Computed values

1. Bi2OSe2 [C2/m]: r²SCAN+rVV10 volume 25.4 Å3/atom
2. CuO [P2/m]: r²SCAN+U volume 10.5 Å3/atom; vs measured: CuO (C2/c): volume 10.13 Å³/atom (diffraction)
3. ZnGaNbWMoO8 [Cc]: DFT (r2SCAN) volume 11.0 Å3/atom
4. Rb2HfO3 [Cmce]: r²SCAN0 volume 21.8 Å3/atom